Simulation summary

## CdCo2Sb2P6O24 (R-3)
PBE results
formation energy per atom: -1.8 eV/atom

## Al2CTe (R3m), (11-20) surface plane, film thickness 5.4 Å
PBE results
specific surface energy: 0.7 J m-2

## PdNi2 (P-3m1)
PET-OMat-S (machine-learned potential) results
remark: without LO-TO splitting
ω_max(Γ): 265 cm^-1

## WGe2 (I4/mmm)
PBEsol results
cell length a: 3.305 angstrom
c-axis lattice parameter: 8.192 angstrom
crystallographic density Dx: 12.22 g/cm^3
average distance from each atom to its closest neighbor: 2.675 angstrom
separation of the closest pair of atoms: 2.667 angstrom
experiment: a = 3.337, c = 8.276 Å (MoSi2 type, W-rich limit of homogeneity range, quenched from 77 kbar synthesis, X-ray powder diffraction), density = 12.1 g/cm³ (MoSi2 type, X-ray density, Ge-rich limit of homogeneity range, X-ray powder diffraction)

## HfTi3N2 (Amm2), (010) surface, 3.5 Å film
PET-OMAD-S (machine-learned potential) results
specific surface energy: 2.1 J m-2

## Cd3Zn3SSe5 (P3m1), neutral Se vacancy (V_Se) (site 4 of 5), 36-atom cell, chemical potentials of the pure elements
BLYP results
remark: doubtful: it includes the strain energy of another functional's geometry
ΔEf: 0.8 eV

## InGa2PSb2 (Imm2), (010) surface plane, film thickness 4.3 Å
PBE+D3 results
remark: doubtful: it includes the strain energy of another functional's geometry
specific surface energy: 0.6 J m-2

## TaSnS2Se2 (Pm), Sb substituting for Se (Sb_Se) (next to 2 Sn and 1 Ta), 1 out of 8
r2SCAN+D3(BJ) results
cell length a: 6.002 angstrom
b lattice parameter: 3.544 angstrom
c-axis lattice parameter: 6.874 angstrom
average nearest-neighbor distance at the 3-coordinate dopant site: 2.926 angstrom
relative change in volume per atom: 1.896 %

## cubic InN
PBE results
V/N: 16 A^3/atom
experiment: InN (P63mc): volume = 15.39 Å³/atom (diffraction)

## Pt2SSe2Te (Pm), Bi substituting for Se (Bi_Se) (site 1 of 2), 12.5% Bi substitution
PBE+D3(BJ) results
cell length a: 4.862 angstrom
b lattice parameter: 3.829 angstrom
c-axis lattice parameter: 6.618 angstrom
average nearest-neighbor distance at the 3-coordinate dopant site: 2.732 angstrom
relative change in volume per atom: 1.877 %

## L12 Cu3Au (Pm-3m), neutral Au vacancy, 32-atom cell, Au-rich
PET-OMat-S (machine-learned potential) results
ΔEf: 1.6 eV

## In3Se2S (Cm)
PBE+D3 results
remark: doubtful: it includes the strain energy of another functional's geometry
formation energy per atom: -0.5 eV/atom

## ordered GaSe0.75S0.25 (P3m1), Si substituting for Ga (Si_Ga) (site 3 of 4), 25% Si substitution
rev-vdW-DF2 results
calculated HOMO-LUMO gap: 0.000 eV

## Cs3CoF6 (Fm-3m), (110) surface plane, film thickness 10.2 Å
r2SCAN results
remark: not the ground state; doubtful: it includes the strain energy of another functional's geometry
specific surface energy: 0.1 J m-2

## rock-salt PbTe (Fm-3m), (001) surface, 9.6 Å film
LDA results
VBM depth below vacuum: 4.7 eV
experiment: PbTe (Fm-3m): ionisation energy = 5 eV (sum of gap and electron affinity)

## BaPbHfZrO6 (Pmmm)
MACE-MPA-0 (machine-learned potential) results
V/N: 15 A^3/atom

## ordered Sc0.6Al0.4N (I4/mmm), (110) surface plane, film thickness 8.7 Å
PBE results
conduction band minimum below the vacuum level: 2.7 eV

## Li2GaAlO4 (C2/m)
LDA results
calculated band gap: 4.4 eV

## CuPt-ordered GaP0.5As0.5, (11-20) surface plane, film thickness 8.0 Å
PBE results
VBM depth below vacuum: 5.0 eV

## hexagonal close-packed Pd, neutral lattice vacancy (V_Pd), 36-atom host supercell
PBEsol results
remark: doubtful
DOS near EF (about ±0.4 eV): 1.681 states/eV per atom

## D019 YAl3 (P63/mmc)
PW91 results
DOS near EF (about ±0.4 eV): 0.336 states/eV per atom

## SrTiO3 (Pm), Fe substituting for Ti (Fe_Ti), 1 out of 6
PBE results
substitution energy: 6.3 eV

## Ca3CTe (Pm-3m)
revPBE+D3(BJ) results
formation energy per atom: -0.7 eV/atom

## 2H-PbI2 (P-3m1), neutral Pb vacancy, under -0.75% of biaxial strain in the (0001) plane, 27-atom cell
PBE+D3(BJ) results
average outward displacement of the defect's nearest neighbors: -0.047 angstrom
largest host-atom relaxation distance: 0.126 angstrom